Calculated properties

formula, space group, case, method, remark, result, measured
rhombohedral Al₂NP, "R3m, No. 160", -, AK13, -, CBM effective mass 0.28 m0, -
α-MoB2, P6/mmm, "+1% uniaxial strain along [1-100], other dimensions held", DFT (LDA), -, calculated band gap E_g 0.0 eV, "unstrained MoB2 (hexagonal, P6/mmm): band gap 0 eV (metallic, no gap)"
Cu3Tl2SeS, R3m, -, DFT-PBEsol, -, lowest q = 0 optical phonon frequency ν_opt (minus sign if imaginary) 35.65 1/cm, -
orthorhombic AgCNS, Pnnm, +1% uniaxial strain along [001], PET-MAD-S 1.6 (machine-learned potential), -, average volume per atom 20 A^3/atom, unstrained AgCNS (Pnnm): volume 20.16 Å³/atom (diffraction)
orthorhombic CaPb₂Te₃ (calcium lead telluride), "Immm, No. 71", -, DFT-HSE06, -, average volume per atom 34 A^3/atom, -
orthorhombic Pb₂SnNb₃O₉ (lead tin niobium oxide), "Cmmm, No. 65", -, MACE-MPA-0 (machine-learned potential), -, Voigt–Reuss–Hill shear modulus 46.12 GPa; Hill-averaged Young's modulus 127.6 GPa; ν_H 0.384; longitudinal sound velocity v_l (polycrystalline) 5.670 km s⁻¹; S-wave velocity of the polycrystalline material 2.465 km s⁻¹; Debye temperature (elastic) 344.4 K, -
monoclinic Cu₂GeS₃, "Cm, No. 8", -, DFT-HSE06, -, E_form -0.3 eV per atom, Cu2GeS3 (Cc): formation enthalpy -214 kJ/mol (by electromotive force measurements)
orthorhombic intermetallic Sr₄Ag₃Ga, "Pmm2, No. 25", in the Sr₄Zn₃Ga lattice, DFT-r2SCAN, -, density of states within about 0.2 eV of the Fermi energy 0.731 states/eV per atom, -
Co2ZrSi2, I4/mmm, -, PBEsol+DMFT, -, maximum dynamically screened moment of a d shell in the paramagnetic state 0.109 Bohr magnetons; largest unscreened (instantaneous) d-shell local moment 1.354 Bohr magnetons; quasi-particle mass in units of the bare band mass 1.230, -
tetragonal Ir₂Co₄PtGeSi₄, "I4mm, No. 107", -, MACE-MPA-0 (machine-learned potential), -, elastic stiffness coefficient c44 43.77 GPa; ν_H 0.374; longitudinal sound velocity v_l (polycrystalline) 5.085 km s⁻¹; S-wave velocity of the polycrystalline material 2.280 km s⁻¹; Debye temperature (elastic) 333.1 K, -
cubic intermetallic RuIr₃, "Pm-3m, No. 221", -, MS2, doubtful, average Fermi velocity 6.848 10⁵ m/s, -
trigonal TiWS₂Se₂, "P-3m1, No. 164", +0.5% equibiaxial strain in (0001), r²SCAN+D3(BJ), -, unit-cell edge length a 3.324 Å; c 25.07 Å; crystal density 6.282 g cm⁻³; average nearest-neighbor distance 2.460 Å; shortest Ti–neighbor distance in the first coordination shell 2.404 Å; distance from Ti to its farthest first-shell neighbor 2.551 Å, -
Sr2GaP2O8F2, P21/c, +1.5% biaxial strain in the (001) plane, DFT-r2SCAN, -, average volume per atom 13 A^3/atom, -
bcc P, -, -, HSE12s, doubtful: it includes the strain energy of another functional's geometry, total energy with respect to the R-3m structure 840.9 meV/atom, -
cubic Kr, "Fm-3m, No. 225", -, rVV10, -, CBM effective mass 0.43 m0, "Kr (solid, Fm-3m): electron mass 0.5 m_e (from Wannier series of methyl iodide impurity, impurity absorption spectra)"
Al, Im-3m, at 5 GPa, SCAN, -, average volume per atom 16 A^3/atom, Al (Fm-3m) at ambient pressure: volume 16.60 Å³/atom (diffraction)
rhombohedral Y₃AlO₆ (yttrium aluminum oxide), "R3, No. 146", -, DFT-PBEsol, -, ε(0) 16, -
tetragonal NbNO₅, "P4/nmm, No. 129", -, PET-MAD-S 1.6 (machine-learned potential), -, elastic stiffness coefficient c44 48.22 GPa; ν_H 0.264; longitudinal sound velocity v_l (polycrystalline) 7.692 km s⁻¹; S-wave velocity of the polycrystalline material 4.355 km s⁻¹; Debye temperature (elastic) 655.0 K, -
tetragonal Ca₂IrZnC (calcium iridium zinc carbide), "P4/mmm, No. 123", -, PET-OMat-S (machine-learned potential), -, elastic stiffness coefficient c44 25.90 GPa; ν_H 0.264; longitudinal sound velocity v_l (polycrystalline) 4.701 km s⁻¹; S-wave velocity of the polycrystalline material 2.663 km s⁻¹; Debye temperature (elastic) 323.8 K, -
orthorhombic intermetallic TaNbW₆, "Cmmm, No. 65", -, DFT-r2SCAN, -, Voigt–Reuss–Hill shear modulus 125.2 GPa; Hill-averaged Young's modulus 327.7 GPa; ν_H 0.309; longitudinal sound velocity v_l (polycrystalline) 5.082 km s⁻¹; S-wave velocity of the polycrystalline material 2.674 km s⁻¹; Debye temperature (elastic) 350.9 K, -
rhombohedral BeCu₄S₅ (beryllium copper sulfide), "R3m, No. 160", -0.5% equibiaxial strain in (11-20), DFT-r2SCAN, -, average volume per atom 17 A^3/atom, -
monoclinic Ir₂SbAsS₂, "P2₁, No. 4", +2.25% shear deformation between [100] and [010], DFT-r2SCAN, -, calculated E_g (direct) 1.826 eV, -
rhombohedral intermetallic FePt₃Ni₃, "R3m, No. 160", -, DFT-r2SCAN, -, calculated band gap E_g 0.0 eV, -
monoclinic Ag₂CdSiS₂Se₂, "C2, No. 5", -1.6% axial strain in the [010] direction, DFT-r2SCAN, -, calculated E_g (direct) 1.224 eV, -